Formula; Space group; System; Theory; Remark; Result; experiment
V2WO8; Cmm2; (001) biaxial strain, ε = +1%; r2SCAN meta-GGA; doubtful: two programs disagree under PBEsol; "lattice parameter c 3.931 Å; shortest V–neighbor distance in the first coordination shell 1.605 Å"; -
AlBSb2; R3m; +1.5% biaxial strain in the (10-10) plane; r2SCAN meta-GGA; -; "lattice parameter c 41.02 Å; ρ 4.816 g/cm^3; average distance from each atom to its closest neighbor 2.427 Å; shortest Sb–neighbor distance in the first coordination shell 2.299 Å; largest Sb–ligand distance in the first coordination shell 2.717 Å; out-of-plane strain normal to (10-10) -0.775 %"; -
VSe (vanadium monoselenide); P63/mmc; (10-10) biaxial strain, ε = +2.4%; r2SCAN meta-GGA; not the ground state; "lattice parameter c 6.347 Å; ρ 5.441 g/cm^3; average distance from each atom to its closest neighbor 2.686 Å; shortest Se–neighbor distance in the first coordination shell 2.686 Å; largest Se–ligand distance in the first coordination shell 2.718 Å; out-of-plane strain normal to (10-10) -1.872 %"; unstrained VSe (NiAs type, P63/mmc): a = 3.66, c = 5.95 Å
Pu3Sn; P4mm; (100) biaxial strain, ε = +0.5%; DFT (PBEsol); -; "lattice parameter c 4.596 Å; ρ 14.96 g/cm^3; average distance from each atom to its closest neighbor 3.172 Å; shortest Pu–neighbor distance in the first coordination shell 3.155 Å; largest Pu–ligand distance in the first coordination shell 3.298 Å; out-of-plane strain normal to (100) -0.485 %"; -
Zr5Te4; I4/m; uniaxial [100] strain of +1%; r2SCAN meta-GGA; -; "lattice parameter c 3.874 Å; ρ 6.989 g/cm^3; average distance from each atom to its closest neighbor 2.954 Å; shortest Te–neighbor distance in the first coordination shell 2.935 Å; largest Te–ligand distance in the first coordination shell 3.097 Å; mean ε_trans -0.337 %"; unstrained Zr5Te4 (I4/m): a = 10.766, c = 3.842 Å (293 K, diffraction)
Li2TlAsS4; I-42m; (100) biaxial strain, ε = +1%; HSE06 hybrid DFT; -; "lattice parameter c 8.422 Å; ρ 3.795 g/cm^3; average distance from each atom to its closest neighbor 2.386 Å; shortest Tl–neighbor distance in the first coordination shell 3.167 Å; largest Tl–ligand distance in the first coordination shell 3.449 Å; out-of-plane strain normal to (100) -0.856 %"; -
Pd3NiSn2Sb6; R-3; +0.5% biaxial strain in the (10-10) plane; r2SCAN meta-GGA; -; "lattice parameter c 11.22 Å; ρ 8.200 g/cm^3; average distance from each atom to its closest neighbor 2.634 Å; shortest Sn–neighbor distance in the first coordination shell 2.677 Å; largest Sn–ligand distance in the first coordination shell 2.883 Å; out-of-plane strain normal to (10-10) -0.641 %"; -
TlSe-type thallium indium ditelluride; -; (100) biaxial strain, ε = -2%; r2SCAN meta-GGA; -; "lattice parameter c 7.135 Å; ρ 7.149 g/cm^3; average distance from each atom to its closest neighbor 3.010 Å; shortest Te–neighbor distance in the first coordination shell 2.824 Å; largest Te–ligand distance in the first coordination shell 2.824 Å; out-of-plane strain normal to (100) 1.817 %"; unstrained TlInTe2 (I4/mcm): c = 7.181 Å
ordered Ga0.6Al0.4P0.2Sb0.8; R3m; uniaxial [11-20] strain of -2.4%; r2SCAN meta-GGA; -; "lattice parameter c 52.45 Å; ρ 4.795 g/cm^3; average distance from each atom to its closest neighbor 2.555 Å; shortest Al–neighbor distance in the first coordination shell 2.617 Å; largest Al–ligand distance in the first coordination shell 2.671 Å; mean ε_trans 0.571 %"; -
B2PAs; R3m; (10-10) biaxial strain, ε = +2.4%; DFT (PBEsol); -; "lattice parameter c 16.50 Å; ρ 4.042 g/cm^3; average distance from each atom to its closest neighbor 2.003 Å; shortest As–neighbor distance in the first coordination shell 2.042 Å; largest As–ligand distance in the first coordination shell 2.125 Å; out-of-plane strain normal to (10-10) -0.674 %"; -
RhPdAs; P4/nmm; uniaxial [100] strain of +1.6%; r2SCAN meta-GGA; -; "lattice parameter c 6.150 Å; ρ 10.07 g/cm^3; average distance from each atom to its closest neighbor 2.408 Å; shortest Pd–neighbor distance in the first coordination shell 2.395 Å; largest Pd–ligand distance in the first coordination shell 2.395 Å; mean ε_trans -0.531 %"; -
Ni2PtAl3; P3m1; (10-10) biaxial strain, ε = -0.5%; r2SCAN meta-GGA; -; "lattice parameter c 12.03 Å; ρ 8.164 g/cm^3; average distance from each atom to its closest neighbor 2.459 Å; shortest Ni–neighbor distance in the first coordination shell 2.406 Å; largest Ni–ligand distance in the first coordination shell 2.778 Å; out-of-plane strain normal to (10-10) 0.517 %"; -
CO2 (carbon dioxide); Pbcn; -; r2SCAN+D3(BJ); -; "lattice parameter c 5.708 Å; ρ 1.707 g/cm^3; average distance from each atom to its closest neighbor 1.160 Å"; CO2 (solid, Pa-3): density = 1.565 g/cm³ (193 K)
Pb2ScO3F; P4/nmm; -; HSE06 hybrid DFT; doubtful: two programs disagree under PBEsol; "lattice parameter c 13.09 Å; Pb-site bond distance averaged over the first neighbor shell 2.544 Å"; -
chalcopyrite AgAlS2; I-42d; -1% biaxial strain in the (100) plane; HSE06 hybrid DFT; -; "lattice parameter c 10.28 Å; ρ 3.898 g/cm^3; average distance from each atom to its closest neighbor 2.333 Å; shortest S–neighbor distance in the first coordination shell 2.253 Å; largest S–ligand distance in the first coordination shell 2.573 Å; out-of-plane strain normal to (100) 1.253 %"; unstrained AgAlS2 (chalcopyrite, I-42d): a = 5.707, c = 10.28 Å (298 K), density = 3.94 g/cm³
NiFe2Se4; C2/m; -0.75% biaxial strain in the (001) plane; r2SCAN meta-GGA; doubtful; "lattice parameter c 6.258 Å; ρ 6.559 g/cm^3; average distance from each atom to its closest neighbor 2.465 Å; shortest Fe–neighbor distance in the first coordination shell 2.444 Å; largest Fe–ligand distance in the first coordination shell 3.014 Å"; -
C6H10N2O4; Ibam; -; r2SCAN+D3(BJ); doubtful: two programs disagree under rVV10; lattice parameter c 6.768 Å; a = 8.251, b = 12.409, c = 7.026 Å (single crystal, 293 K, single-crystal X-ray diffraction, on the paper's own axes)
HoSe; I4/mmm; -; DFT (PBEsol); -; "lattice parameter c 5.730 Å; ρ 8.518 g/cm^3; average distance from each atom to its closest neighbor 2.865 Å"; -
La2Y3LuO9; P3m1; -0.8% biaxial strain in the (10-10) plane; HSE06 hybrid DFT; -; "lattice parameter c 17.66 Å; ρ 6.712 g/cm^3; average distance from each atom to its closest neighbor 2.303 Å; shortest O–neighbor distance in the first coordination shell 2.214 Å; largest O–ligand distance in the first coordination shell 3.175 Å; out-of-plane strain normal to (10-10) 1.165 %"; -
paraelectric thiourea (CH4N2S); -; -; HSE06+D3; doubtful: the cell may not be fully relaxed; lattice parameter c 5.477 Å; a = 7.657, b = 8.588, c = 5.485 Å (diffraction, on the paper's own axes)
NaCl3 (sodium trichloride); R-3m; -; DFT (PBEsol); -; "lattice parameter c 21.23 Å; ρ 1.839 g/cm^3; average distance from each atom to its closest neighbor 2.410 Å; shortest Cl–neighbor distance in the first coordination shell 2.273 Å; largest Cl–ligand distance in the first coordination shell 2.273 Å"; -
Ni3C (nickel carbide); P6322; (10-10) biaxial strain, ε = +0.75%; r2SCAN meta-GGA; -; "lattice parameter c 4.311 Å; ρ 8.121 g/cm^3; average distance from each atom to its closest neighbor 1.872 Å; shortest C–neighbor distance in the first coordination shell 1.872 Å; largest C–ligand distance in the first coordination shell 1.879 Å; out-of-plane strain normal to (10-10) -0.838 %"; unstrained Ni3C (R-3c): density = 7.88 g/cm³ (X-ray)
TlPtBiO6; P312; (10-10) biaxial strain, ε = +1.6%; r2SCAN meta-GGA; -; "lattice parameter c 4.738 Å; ρ 9.637 g/cm^3; average distance from each atom to its closest neighbor 2.053 Å; shortest Bi–neighbor distance in the first coordination shell 2.133 Å; largest Bi–ligand distance in the first coordination shell 2.149 Å; out-of-plane strain normal to (10-10) -1.345 %"; -
Ti4NbCo5; P4/mmm; (100) biaxial strain, ε = -2.4%; DFT (PBEsol); -; "lattice parameter c 15.09 Å; ρ 7.604 g/cm^3; average distance from each atom to its closest neighbor 2.507 Å; shortest Ti–neighbor distance in the first coordination shell 2.438 Å; largest Ti–ligand distance in the first coordination shell 2.539 Å; out-of-plane strain normal to (100) 4.009 %"; -
rutile GeO2; P42/mnm; +1% uniaxial strain along [100]; DFT (PBEsol); -; "lattice parameter c 2.882 Å; ρ 6.123 g/cm^3; average distance from each atom to its closest neighbor 1.885 Å; shortest O–neighbor distance in the first coordination shell 1.885 Å; largest O–ligand distance in the first coordination shell 1.923 Å; mean ε_trans -0.326 %"; "unstrained GeO2 (rutile, P42/mnm): density = 6.2777 g/cm³ (298 K, X-ray density); unstrained GeO2 (tetragonal, P42/mnm): a = 4.4, c = 2.9 Å"
scheelite-type yttrium orthovanadate; -; (100) biaxial strain, ε = +1.2%; HSE06 hybrid DFT; -; "lattice parameter c 11.34 Å; ρ 4.739 g/cm^3; average distance from each atom to its closest neighbor 1.820 Å; shortest Y–neighbor distance in the first coordination shell 2.353 Å; largest Y–ligand distance in the first coordination shell 2.417 Å; out-of-plane strain normal to (100) -1.117 %"; "unstrained YVO4 (I41/a): a = 5.032, c = 11.233 Å (powder, synchrotron X-ray diffraction); unstrained YVO4 (I41/amd): density = 4.23 g/cm³ (single crystal, 300 K)"
LiGe2; R-3m; uniaxial [0001] strain of +2%; r2SCAN meta-GGA; doubtful; "lattice parameter c 13.59 Å; shortest Li–neighbor distance in the first coordination shell 2.767 Å; largest Li–ligand distance in the first coordination shell 2.869 Å"; -
ZnP2; R3m; -0.5% biaxial strain in the (11-20) plane; r2SCAN meta-GGA; -; "lattice parameter c 14.84 Å; ρ 4.468 g/cm^3; average distance from each atom to its closest neighbor 2.418 Å; shortest Zn–neighbor distance in the first coordination shell 2.592 Å; largest Zn–ligand distance in the first coordination shell 2.677 Å; out-of-plane strain normal to (11-20) 0.379 %"; unstrained ZnP2 (β, monoclinic, P21/c): density = 3.55 g/cm³
Zr2Co3Ni; R-3m; (10-10) biaxial strain, ε = +0.75%; r2SCAN meta-GGA; -; "lattice parameter c 11.89 Å; ρ 8.536 g/cm^3; average distance from each atom to its closest neighbor 2.561 Å; shortest Zr–neighbor distance in the first coordination shell 2.832 Å; largest Zr–ligand distance in the first coordination shell 2.990 Å; out-of-plane strain normal to (10-10) -0.600 %"; -
Ta3B2; P4/mbm; +0.5% uniaxial strain along [100]; r2SCAN meta-GGA; -; "lattice parameter c 3.288 Å; ρ 14.82 g/cm^3; average distance from each atom to its closest neighbor 2.242 Å; shortest Ta–neighbor distance in the first coordination shell 2.449 Å; largest Ta–ligand distance in the first coordination shell 2.818 Å; mean ε_trans -0.101 %"; "unstrained Ta3B2 (P4/mbm): density = 15 g/cm³ (X-ray); unstrained Ta3B2 (tetragonal, P4/mbm): c = 3.284 Å"
Ta2B (ditantalum boride); I4/mcm; uniaxial [100] strain of +1.5%; r2SCAN meta-GGA; -; "lattice parameter c 4.850 Å; ρ 15.02 g/cm^3; average distance from each atom to its closest neighbor 2.462 Å; shortest Ta–neighbor distance in the first coordination shell 2.480 Å; largest Ta–ligand distance in the first coordination shell 3.119 Å; mean ε_trans -0.302 %"; "unstrained Ta2B (CuAl2 type, I4/mcm): a = 5.778, c = 4.864 Å (X-ray diffraction); unstrained Ta2B (tetragonal, I4/mcm): density = 15.21 g/cm³ (theoretical density from lattice)"
Ga2Se3 (gallium(III) selenide); P61; (10-10) biaxial strain, ε = +0.5%; HSE06 hybrid DFT; -; "lattice parameter c 19.18 Å; ρ 4.866 g/cm^3; average distance from each atom to its closest neighbor 2.384 Å; shortest Se–neighbor distance in the first coordination shell 2.336 Å; largest Se–ligand distance in the first coordination shell 2.481 Å; out-of-plane strain normal to (10-10) -0.353 %"; -